Calculated properties

Calculations on Ga3S4 (C2/m) with HSE06 hybrid DFT (remark: doubtful: it includes the strain energy of another functional's geometry) yield a formation energy of -0.54 eV/atom.
With GGA-PBEsol, we obtain for V5Mn6Si (Cmmm) a volume of 11.4 Å³/atom.
Calculations on intermetallic ZrCu₂Pb (P6₃/mmc, hexagonal) (on the lattice of ZrCu2Sn) with DFT-LDA yield a density of states within about 0.2 eV of the Fermi level of 0.276 states/eV per atom.
With r2SCAN meta-GGA, we obtain for platinum tin selenide (PtSnSe₃) (C2/m, monoclinic) a hole mass (harmonic mean over directions) of 0.893 m_e.
Calculations on intermetallic LiPt₃ (Pm3̄m, cubic) with GW (G₀W₀@PBEsol) (remark: doubtful) yield a mean Fermi velocity of 5.766 10⁵ m/s.
Calculations on lutetium sulfide (Lu₂S₃) (Pnma, orthorhombic) (on the lattice of Bi2S3) with HSEsol yield a calculated smallest direct gap of 2.639 eV.
Calculations on lithium cadmium gallium selenide (LiCd₂GaSe₄) (I4̄, tetragonal) with DFT-LDA yield a formation energy of -0.72 eV/atom.
Calculations on C₁₆H₁₂O₂ (P2₁/c, monoclinic) with r2SCAN+D3(BJ) (remark: doubtful: the cell isn't fully relaxed) yield a volume of 9.6 Å³/atom. Experimentally, it has a volume of 9.68 Å³/atom (296 K, diffraction).